First-principles data

| formula | symmetry | case | lab value | functional | volume [Å³/atom] |
|---|---|---|---|---|---|
| Pb2SnS2Te | I4mm | - | - | DFT-PBE | 31 |
| Pt2Si | P-62m | +2.4% uniaxial strain along [0001] | unstrained Pt2Si (I4/mmm): volume 15.49 Å³/atom (diffraction) | DFT-PBE | 15 |
| In2VPO8 | Amm2 | (001) plane strained biaxially by +2.4% | - | DFT (r2SCAN) | 13 |
| Li2CdSiO4 | C2/m | - | Li2CdSiO4 (Pnma): volume 11.11 Å³/atom (diffraction) | PET-OMAD-S (machine-learned potential) | 10 |
| alpha-cristobalite-type CO2 | - | at a pressure of 6 GPa | CO2 (Pa-3) at ambient pressure: volume 14.82 Å³/atom (150 K, diffraction) | DFT (LDA) | 7 |
| PbSi2C2Sn | P3m1 | - | - | rev-vdW-DF2 | 17 |
| In2GaAl3N6 | Cm | uniaxial [010] strain of +1.6% | - | MACE-MPA-0 (machine-learned potential) | 13 |
| LuZr | Cm | uniaxial [010] strain of -0.8% | - | DFT-PBEsol | 24 |